Simulation summary

## ScGa5B6O18 (#147)
DFT-r2SCAN results
formation energy: -2.50 eV/atom

## Hg3CdTe4 (P-43m)
DFT-PBE results
formation energy: -0.24 eV/atom

## ZnBa2Ge2OSe2S4 (#113)
DFT-r2SCAN results
formation energy: -1.42 eV/atom

## Cd2BaP2 (#164)
r²SCAN+rVV10 results
formation energy: -0.76 eV/atom

## trigonal yttrium oxide fluoride
DFT-r2SCAN results
formation energy: -4.21 eV/atom
expt.: formation enthalpy = -1235 kJ/mol (powder, 298 K, oxide melt drop solution calorimetry)

## Ti3As4Se2S4 (#164)
DFT-r2SCAN results
formation energy: -0.99 eV/atom

## TmNi4B (P6/mmm)
DFT-r2SCAN results
formation energy: -0.50 eV/atom

## Pa (Fm-3m)
DFT-PBE results
formation energy: -0.02 eV/atom

## Ir3ThB2 (#191)
DFT-r2SCAN results
formation energy: -0.74 eV/atom

## ZrPSe (#139)
r²SCAN+rVV10 results
formation energy: -1.19 eV/atom

## HfZr2 (Cm)
DFT-r2SCAN results
formation energy: -0.02 eV/atom

## Na2CdSiO4 (Pc)
DFT-r2SCAN results
formation energy: -2.22 eV/atom

## CuXeI (#14)
r²SCAN+D4 results
formation energy: -0.14 eV/atom

## CaKP (#62)
r²SCAN+rVV10 results
formation energy: -0.97 eV/atom

## ditantalum boride (#63)
DFT-r2SCAN results
formation energy: -0.60 eV/atom

## Pd3Lu4 (#147)
DFT-r2SCAN results
formation energy: -0.73 eV/atom

## Ir4ErB4 (#137)
DFT-r2SCAN results
formation energy: -0.56 eV/atom

## ScNa2O2F (#164)
BEEF-vdW results
formation energy: -2.88 eV/atom

## delafossite LaCuO2 (R-3m)
DFT-PBEsol results
formation energy: -2.31 eV/atom

## TbSc2Ni3Sb3 (I-4m2)
DFT-r2SCAN results
formation energy: -0.98 eV/atom

## InZr2N (#194)
DFT-r2SCAN results
formation energy: -1.22 eV/atom

## Al4HoCsC4 (#164)
DFT-r2SCAN results
formation energy: -0.22 eV/atom

## Ba2PdF6 (Cmce)
r²SCAN+rVV10 results
formation energy: -3.30 eV/atom

## KIr2B2 (I4/mmm)
DFT-r2SCAN results
formation energy: -0.34 eV/atom